SnGe₂SeTe₂ (Cm, monoclinic)
functional: HSE06@PBE
theoretical minimum direct energy gap: 0.666 eV

tin(II) bromide (SnBr₂) (P3̄m1, trigonal)
functional: HSE03
theoretical minimum direct energy gap: 2.541 eV
expt.: SnBr2 (Pnma): band gap 3.4 eV (powder, 300 K, diffuse reflectance)

lithium bismuthate (LiBiO₃) (R3̄c, rhombohedral), -3% biaxial strain in the (0001) plane
functional: HSE06@PBE
theoretical minimum direct energy gap: 1.977 eV
expt.: unstrained LiBiO3 (Pccn): optical gap 1.8 eV (diffuse reflectance)

Mg₃CdO₄ (Pm3̄m, cubic), +1% biaxial strain in the (001) plane
functional: GLLB-SC
theoretical minimum direct energy gap: 4.640 eV

Sc₂InGaO₆ (R3, rhombohedral), +1.5% biaxial strain in the (0001) plane, other dimensions held
functional: r2SCAN+rVV10
theoretical minimum direct energy gap: 3.650 eV

Cd₂SSe (P3m1, trigonal), +1% biaxial strain in the (0001) plane
functional: rSCAN
theoretical minimum direct energy gap: 1.081 eV

CsCl-type rubidium chloride, -2.4% biaxial strain in the (110) plane
functional: GW (G0W0 from PBEsol)
theoretical minimum direct energy gap: 7.818 eV
expt.: unstrained RbCl (NaCl type, Fm-3m): band gap 8.2 eV

Ba₂TiSnO₆ (Pmm2, orthorhombic), +1% biaxial strain in the (001) plane
functional: WC
theoretical minimum direct energy gap: 2.048 eV

GaAl3O6 (R3), -1% uniaxial strain along [11-20]
functional: HSE06@PBE
theoretical minimum direct energy gap: 6.754 eV
expt.: GaAl3O6 (alloy, R-3c): band gap 7.88 eV (film, XPS energy-loss onset)

W₃MoSe₈ (P6̄m2, hexagonal)
functional: DFT (LDA)
theoretical minimum direct energy gap: 1.288 eV

Li5TaO5 (C2/m), +1.5% uniaxial strain along [100], other dimensions held
functional: DFT (PBE)
theoretical minimum direct energy gap: 3.854 eV

Sc₃Y₂N₅ (I4/mmm, tetragonal)
functional: optB88-vdW
remark: doubtful: the gap is so narrow that the bands may be crossed or inverted
theoretical minimum direct energy gap: 0.153 eV

BAlAsSb (R3m)
functional: GW (G0W0 from PBE)
theoretical minimum direct energy gap: 1.834 eV

Sc₂InN₃ (P3̄m1, trigonal), +3.6% shear strain between [0001] and [1-100]
functional: hybrid DFT (HSE06)
theoretical minimum direct energy gap: 2.188 eV

Mg₄SeTe₃ (P3m1, trigonal), +1% biaxial strain in the (0001) plane
functional: revPBE
theoretical minimum direct energy gap: 2.113 eV

rubidium tantalate (RbTaO₃) (Amm2, orthorhombic), on the lattice of KTaO3
functional: hybrid DFT (HSE06)
theoretical minimum direct energy gap: 4.018 eV

defect chalcopyrite cadmium indium selenide, +1.2% biaxial strain in the (100) plane
functional: DFT (PBE)
theoretical minimum direct energy gap: 0.903 eV
expt.: unstrained CdIn2Se4 (β, I-4): smallest direct gap 1.49 eV (absorption edge)

K₂Hg₃Ge₂S₈ (C2, monoclinic)
functional: DFT (PBEsol)
theoretical minimum direct energy gap: 1.994 eV

NaCl-type sodium hydride
functional: revPBE
theoretical minimum direct energy gap: 4.670 eV

wurtzite lithium bromide (P6₃mc, hexagonal)
functional: GW (G0W0 from PBEsol)
theoretical minimum direct energy gap: 7.483 eV
expt.: LiBr (rock salt, Fm-3m): band gap 7.6 eV (mostly low-temperature values)

Sn₄GeSTe₄ (R3m, rhombohedral), +1% biaxial strain in the (11-20) plane
functional: optB88-vdW
theoretical minimum direct energy gap: 0.413 eV

GaBiO4 (P3121)
functional: r2SCAN+rVV10
theoretical minimum direct energy gap: 1.108 eV

SnGe₂O₆ (C2/c, monoclinic), +1% biaxial strain in the (001) plane, other dimensions held
functional: HSE06@PBE
theoretical minimum direct energy gap: 4.062 eV

AlBAs2 (R3m)
functional: HSE06@PBE
theoretical minimum direct energy gap: 1.323 eV

NbPtS₄ (C2/m, monoclinic), at 3 GPa
functional: hybrid DFT (HSE06)
theoretical minimum direct energy gap: 1.347 eV

InPS₃ (Immm, orthorhombic)
functional: GW (G0W0 from PBEsol)
theoretical minimum direct energy gap: 2.818 eV

Hf₄SnO₁₀ (C2/m, monoclinic)
functional: DFT (r2SCAN)
theoretical minimum direct energy gap: 3.302 eV

beta-quartz germanium dioxide
functional: PBE0@PBE
theoretical minimum direct energy gap: 5.697 eV
expt.: GeO2 (rutile, P42/mnm): band gap 4.68 eV

Sn7SSe3Te3 (Cm)
functional: mBJ
theoretical minimum direct energy gap: 0.197 eV

Ge₂SSe, 2D form, +4% uniaxial strain along a shortest lattice vector
functional: DFT (LDA)
theoretical minimum direct energy gap: 1.027 eV

SiGe₅N₈ (Pm, monoclinic), -0.75% biaxial strain in the (010) plane
functional: DFT (LDA)
theoretical minimum direct energy gap: 2.866 eV

WMoTe₄ (P6̄m2, hexagonal), -1.6% biaxial strain in the (0001) plane
functional: HSE06@PBE
theoretical minimum direct energy gap: 1.597 eV